Simulation summary

formula & space group & case & functional & remark & result & measured \\
\hline
ScBiSb2Se6 & Cm, monoclinic & ultrathin sheet, thickness of 2 layers & SG4 & - & me* 0.20 m0 & - \\
Ti5Ta & P-62m, hexagonal & - & r2SCAN-L & - & calculated energy band gap 0.00 eV & - \\
Np4SO3 & Pm-3m, cubic & point defect Br_{S}, sublattice concentration 1/4 & DFT (PBEsol) & doubtful & DOS within ~0.4 eV of EF 2.089 states/eV per atom; spin polarisation in the vicinity of the Fermi level 75.07 % & - \\
Sc2MnRh3 & Cmmm & (100) surface, 4.4 Å film & DFT (LDA) & doubtful: it includes the strain energy of another functional's geometry & surface energy γ 2.15 J/m^2 & - \\
MgNbZn2 & P4/mmm & (110) surface, 8.3 Å film & DFT (PBEsol) & - & calculated energy band gap 0.00 eV & - \\
RbBeCl3 & C2/m, monoclinic & neutral point defect H_{i}, 30-atom supercell, elemental reference states & r2SCAN+D3(BJ) & doubtful: it includes the strain energy of another functional's geometry & formation energy E_f 2.37 eV & - \\
TiIr2Ga & P4/mmm & - & hybrid DFT (HSE06) & - & DOS within ~0.4 eV of EF 0.285 states/eV per atom & - \\
Tl2ZrSe3 & P21/m & neutral Se vacancy (3-fold site), 24-atom cell, from the pure elements & DFT (PBEsol) & - & formation energy E_f 3.15 eV & - \\
WSe2 & P-6m2, hexagonal & point defect Mo_{W} (site 1 of 3), sublattice concentration 1/12 & r2SCAN+rVV10 & - & calculated maximum gap around the Fermi energy 1.157 eV; calculated electronic gap between occupied and empty levels 1.157 eV & WSe2 (P-6m2): optical gap = 1.67 eV (film, 1 layer, photoluminescence) \\
CaZrFe4Si4 & P4/mmm, tetragonal & point defect Zn_{Si} (5-fold site), sublattice concentration 1/16 & DFT (PBEsol) & - & unit-cell edge length a 3.818 Å; lattice constant c 9.714 Å; mean distance between the dopant and its 5 nearest neighbours 2.336 Å; per-atom volume change ΔV/V0 0.434 % & - \\
Ga3NP2(010) slab & Imm2, orthorhombic & 5.5 Å thick film & hybrid DFT (HSE06) & - & CBM depth below vacuum 4.67 eV & - \\
Ti3ZnCN & P-3m1 & neutral Zn-on-Ti antisite (next to 3 N), 48-atom cell & MS-PBEl & - & DOS within ~0.4 eV of EF 0.417 states/eV per atom & - \\
TaRuP & Pnma, orthorhombic & - & r2SCAN+SOC & - & DOS within ~0.4 eV of EF 0.300 states/eV per atom & - \\
IrAl2(10-10) slab & P-62m, hexagonal & 6.1 Å thick film & TM & doubtful: it includes the strain energy of another functional's geometry & surface energy γ 2.21 J/m^2 & - \\
CaSiO3-walstromite & - & - & DFT (r2SCAN) & - & unit-cell edge length a 6.653 Å; b-axis lattice constant 6.696 Å; lattice constant c 9.275 Å & - \\
FeCo2B4 & Immm, orthorhombic & - & hybrid DFT (HSE06) & - & DOS within ~0.4 eV of EF 0.189 states/eV per atom; spin polarisation in the vicinity of the Fermi level -11.86 %; maximum local spin moment 2.892 μ_B & - \\
ordered Ta0.5Nb0.5MoAs4 & Pm, monoclinic & - & DFT (LDA) & doubtful: it includes the strain energy of another functional's geometry & heat of formation -0.42 eV/atom & - \\
PdNi2B & Cmcm & - & AM05 & doubtful: it includes the strain energy of another functional's geometry & heat of formation -0.28 eV/atom & - \\
Zr5Si3 & Fmmm, orthorhombic & point defect Al_{Si} (9-fold site), sublattice concentration 1/12 & MS1 & - & DOS within ~0.4 eV of EF 0.929 states/eV per atom & - \\
Ca4Cu & Pm-3m & Au substituting for Cu, 1 in 8 & PBEsol+D3(BJ) & doubtful: it includes the strain energy of another functional's geometry & substitution energy -1.52 eV & - \\
Ta4W5 & I4/mmm, tetragonal & - & optB88-vdW & - & DOS within ~0.4 eV of EF 0.661 states/eV per atom & - \\
Mg3Ni2In2 & R-3m & - & r2SCAN+rVV10 & - & calculated energy band gap 0.00 eV & - \\
NaAgGa2Te4 & I-42m, tetragonal & - & PET-OMat-S+D3(BJ) (machine-learned potential) & - & B0 36 GPa & - \\
TeSeO4 & C2221 & - & DFT (PBEsol) & doubtful & me* 0.93 m0 & - \\
zincblende MnN & - & point defect Ti_{Mn}, sublattice concentration 1/16 & TPSS & doubtful: the cells may differ in a second way, such as a distortion that only some of them made, so their differences needn't come from the stated change & DOS within ~0.4 eV of EF 0.571 states/eV per atom; spin polarisation in the vicinity of the Fermi level -68.95 %; net spin magnetic moment per cell 16.98 μ_B; maximum local spin moment 1.265 μ_B & - \\
ZnBi2F12 & - & point defect O_{F} (site 2 of 6) in a sheet, 8.33% O doping & hybrid DFT (HSE06) & - & calculated maximum gap around the Fermi energy 4.277 eV; calculated electronic gap between occupied and empty levels 3.773 eV; net spin magnetic moment per cell 1 μ_B & - \\
ordered GaTe0.375Se0.375S0.25 & Cm, monoclinic & neutral point defect V_{Ga} (site 5 of 8), 32-atom supercell, elemental reference states & rVV10 & - & formation energy E_f 1.79 eV & - \\
SrRu2GeAs & I4mm, tetragonal & neutral point defect Sr_{i}, 25-atom host supercell & TM & - & DOS within ~0.4 eV of EF 0.410 states/eV per atom & - \\
MgPd2Sb & Fm-3m, cubic & point defect Sn_{Sb}, sublattice concentration 1/8 & optB88-vdW & doubtful: it includes the strain energy of another functional's geometry & substitution energy -0.27 eV & - \\
half-Heusler ZrNiGe & - & point defect B_{Ge}, sublattice concentration 1/8 & hybrid DFT (HSE06) & - & calculated maximum gap around the Fermi energy 0.737 eV; calculated electronic gap between occupied and empty levels 0.000 eV & - \\
Zr6N6TeS2 & P-31m, trigonal & - & HISS & - & me* 0.39 m0 & - \\
Pd2In & Pnma, orthorhombic & point defect Ni_{Pd} (site 1 of 2), sublattice concentration 1/16 & DFT (r2SCAN) & - & substitution energy 0.99 eV & - \\